Calculated properties

PET-OMat-S (machine-learned potential) run on TiSiC2 (P3m1) finished: E_f = -0.11 eV per atom
DFT-LDA run on GaAlNSb (R3m) finished: E_f = -0.24 eV per atom
MACE-MPA-0 (machine-learned potential) run on PbCuHfO4 (I4mm) finished: E_f = -1.99 eV per atom
WC run on Zr2WMoN4 (Cm) (remark: doubtful: it includes the strain energy of another functional's geometry) finished: E_f = -1.04 eV per atom
DFT-LDA run on calcium-ferrite-type CaCo2O4 (remark: doubtful: it includes the strain energy of another functional's geometry) finished: E_f = -2.01 eV per atom
DFT-LDA run on FeCoNi (I4mm) (remark: doubtful: it includes the strain energy of another functional's geometry) finished: E_f = 0.02 eV per atom
DFT (r2SCAN) run on CoNiGe2 (Pmc21) finished: E_f = -0.19 eV per atom
DFT (PBEsol) run on L12 AuCu3 (Pm-3m) finished: E_f = -0.02 eV per atom [experimental value: formation enthalpy = -28.45 kJ/mol (quoted from Orr)]
PET-OMat-S (machine-learned potential) run on HfZr3Cu2 (P2/m) finished: E_f = -0.14 eV per atom
DFT (PBE) run on Hf5Al2C3 (R-3m) (remark: doubtful: it includes the strain energy of another functional's geometry) finished: E_f = -0.79 eV per atom
AM05 run on CaCdPb (P-62m) (remark: doubtful: it includes the strain energy of another functional's geometry) finished: E_f = -0.41 eV per atom
DFT-LDA run on scandium tantalate (Pc) finished: E_f = -3.55 eV per atom
PBE+U run on Sr6Mn2Rh3O15 (R32) finished: E_f = -2.34 eV per atom
DFT (PBE) run on ditungsten boride (Pbcn) finished: E_f = -0.12 eV per atom [experimental value: W2B (I4/mcm): formation enthalpy = -87 kJ/mol (single crystal)]
r²SCAN+rVV10 run on Mo2Se3Te (P-3m1) (remark: doubtful: it includes the strain energy of another functional's geometry) finished: E_f = -0.61 eV per atom
DFT-LDA run on perovskite barium stannate finished: E_f = -2.57 eV per atom
SevenNet-0 (machine-learned potential) run on Cd3In2SiO8 (Cm) finished: E_f = -1.38 eV per atom
WC run on sodium bismuth titanate (P4/mmm) finished: E_f = -2.57 eV per atom
DFT (r2SCAN) run on LaTaO4 (P-4m2) finished: E_f = -3.15 eV per atom
DFT (PBEsol) run on tungsten disilicide (Fm-3m) finished: E_f = 0.46 eV per atom [experimental value: WSi2 (C11 tetragonal, I4/mmm): formation enthalpy = -22 kcal/mol]
SCAN run on TiPt2Pd (P4mm) (remark: doubtful: it includes the strain energy of another functional's geometry) finished: E_f = -0.58 eV per atom
optB88-vdW run on TiSiO4 (C2) (remark: doubtful: it includes the strain energy of another functional's geometry) finished: E_f = -3.06 eV per atom
DFT (PBEsol) run on Mg6CuO7 (R-3m) finished: E_f = -2.41 eV per atom
MACE-MPA-0 (machine-learned potential) run on SnSi2Ge3 (Cm), Cm configuration finished: E_f = 0.07 eV per atom
DFT (PBEsol) run on Ba2Si3Ge (C222) finished: E_f = -0.42 eV per atom
PET-OMat-S (machine-learned potential) run on B5As2Sb3 (R3m) finished: E_f = 0.28 eV per atom
DFT (r2SCAN) run on TiSi2C3 (P3m1) finished: E_f = -0.27 eV per atom
PET-OMat-S (machine-learned potential) run on Ti2Nb3MoN6 (Cm) finished: E_f = -1.12 eV per atom
DFT (PBE) run on K3Mn2Tl (Cmce) finished: E_f = 0.53 eV per atom
revPBE run on LiPt6Zn (P4/mmm) (remark: doubtful: it includes the strain energy of another functional's geometry) finished: E_f = -0.33 eV per atom
DFT (r2SCAN) run on ZnPb2O3 (P4/nmm) (remark: doubtful: it includes the strain energy of another functional's geometry) finished: E_f = -1.31 eV per atom
WC run on BiSbO4 (Cmmm) (remark: doubtful: it includes the strain energy of another functional's geometry) finished: E_f = -1.29 eV per atom